DFT-HSE06 predicts that GST-124 (R3m) (remark: doubtful: the step to a band edge, which was taken from another method's bands, may not hold here) has a calculated E_g^dir of 0.317 eV.

DFT-PBEsol gives zinc-blende CdS (F-43m) a calculated E_g^dir of 1.008 eV. Experimentally, it has a band gap of 2.5 eV (β, zincblende).

TPSS predicts that BaCl2 (P-62m) has a calculated E_g^dir of 4.743 eV.

PBE0@PBE predicts that the (110) surface of rock-salt NaCl (Fm-3m) (14.1 Å film) has a calculated E_g^dir of 6.355 eV. Experiment gives bulk NaCl (Fm-3m) a band gap of 8.5 eV.